Computed values

Within HSE, SnPb3O4 (I4mm) is found to have a calculated smallest direct gap of 2.629 eV.
Within r²SCAN, tetragonal Zn$_{2}$Cd$_{3}$Te$_{5}$ (zinc cadmium telluride) (No. 119) is found to have a calculated smallest direct gap of 1.298 eV. Experimentally, Zn0.40Cd0.60Te (alloy, F-43m) has a band gap of 1.84 eV (film, 4.5 K, exciton photoluminescence plus binding energy).
Within HSE, rhombohedral MgSnBr$_{6}$ (magnesium tin bromide) (No. 148) (biaxial ε$_{∥}$ = +1.5%, (0001) plane) is found to have a calculated smallest direct gap of 2.254 eV, an energy relative to the unstrained cell of 1.193 meV/atom and a mean in-plane stress, positive in tension of 0.442 GPa.
cubic LiTaOsPb intermetallic (No. 216) was studied in MS0, where its calculated smallest direct gap equals 1.534 eV.
Within r²SCAN, tetragonal K$_{2}$GeCl$_{6}$ (No. 87) (+1.5% [100]/[001] shear strain) is found to have a calculated smallest direct gap of 2.439 eV.
Within GW (G0W0 from r2SCAN), scheelite-type scandium orthovanadate (No. 88) is found to have a calculated smallest direct gap of 4.083 eV. When ScVO4 (I41/amd) is measured, the optical gap is 3.49 eV (77 K, lowest band of the luminescence excitation spectrum).
Within HSE, hexagonal RbY$_{2}$InS$_{4}$ (rubidium yttrium indium sulfide) (No. 187) (biaxial ε$_{∥}$ = +2%, (11$\bar{2}$0) plane) is found to have a calculated smallest direct gap of 3.055 eV.
Within evGW0@PBEsol, orthorhombic NaBiHf$_{2}$O$_{6}$ (sodium bismuth hafnium oxide) (No. 44) is found to have a calculated smallest direct gap of 4.683 eV.